## face-centered cubic Ta
revPBE results
volume per atom: 19.1 Å3/atom
experiment: Ta (P-421m): volume 18.41 Å³/atom (diffraction)

## monoclinic AlIn₃As₄ (space group Cm), +1% uniaxial strain along [100]
DFT-PBE results
largest In–ligand distance in the first coordination shell: 2.704 Å
strain averaged over the two transverse directions: -0.224 %

## hexagonal TaC (space group P6₃/mmc)
WC results
calculated Eg: 0.00 eV

## In4SbAs2P (space group P-42m), -3% biaxial strain in the (110) plane
DFT-PBEsol results
strain energy per atom: 16.64 meV atom⁻¹
half-trace of the in-plane stress tensor (compression negative): -3.038 GPa

## monoclinic In₂TeSe (space group Cm), -2.4% biaxial strain in the (001) plane
PBE+D3(BJ) results
volume per atom: 31.4 Å3/atom

## Cu2ZnSnS4 (space group I-42m), +0.5% uniaxial strain along [001]
MACE-MPA-0 (machine-learned potential) results
strain energy per atom: 0.060 meV atom⁻¹
uniaxial normal stress (compression negative): 0.196 GPa

## ReMnPt4Ga2 (space group R-3m)
WC results
calculated Eg: 0.00 eV

## B2 TiCo (space group Pm-3m)
DFT-PBE results
remark: doubtful
volume per atom: 13.1 Å3/atom